DFT results

rSCAN run on antiferrodistortive strontium titanium trioxide finished: calculated band gap = 2.38 eV [experiment: band gap = 3.25 eV (perovskite, single crystal, 8 K, time-gated photoluminescence)]
WC run on In₂AuSb (Amm2, #38) finished: calculated band gap = 0.00 eV
HSE12 run on NbTaCo₃Ir (R3m, #160) (remark: doubtful: it relaxed to a cell whose proportions differ from the given one's by over 8%) finished: calculated band gap = 0.00 eV
LDA+SOC run on MgRuIn (Amm2), -1.2% biaxial strain in the (001) plane finished: calculated band gap = 0.00 eV
HSE06 hybrid DFT run on Ge₂STe (Amm2, #38) finished: calculated band gap = 0.41 eV
HSE06 hybrid DFT run on VIr₃ (I4/mmm, #139) finished: calculated band gap = 0.00 eV
MS-B86bl run on Hf₂ZrCr₃N₆ (P-62m, #189), cell parameters taken from Hf₂ZrMo₃N₆ finished: calculated band gap = 0.00 eV
MVS run on L12 FePt₃, pressurized to 2.5 GPa (remark: not the ground state) finished: calculated band gap = 0.00 eV
vdW-DF-C09 run on La2SiBr2 (P-3m1) (remark: doubtful: the gap is so narrow that the bands may be crossed or inverted) finished: calculated band gap = 0.07 eV
DFT (PBEsol) run on Mg₄ZnHgAs₄ (P3m1, #156), -3% strain applied along the [0001] axis (remark: doubtful: the gap is so narrow that the bands may be crossed or inverted) finished: calculated band gap = 0.10 eV
r2SCAN meta-GGA run on BaCaBi (P4/nmm, #129), cell parameters taken from BaCaSb finished: calculated band gap = 0.00 eV
HSE06 hybrid DFT run on pseudowollastonite-type strontium metasilicate, -1.2% strain applied along the [010] axis finished: calculated band gap = 6.44 eV